LiIrF6 (R-3)
functional: DFT-PBEsol
crystallographic density Dx: 5.147 g/cm3
⟨dNN⟩: 1.913 Å
c-axis length: 13.56 Å
average nearest-neighbor distance at the 6-coordinate Ir site: 1.899 Å
observed: a = 5.061, c = 13.626 Å (diffraction)

Ga2AlSb3 (P3m1)
functional: DFT-PBEsol
crystallographic density Dx: 5.105 g/cm3
⟨dNN⟩: 2.650 Å
lattice parameter along the a axis: 4.340 Å
c-axis length: 10.60 Å
average nearest-neighbor distance at the 4-coordinate Sb site: 2.655 Å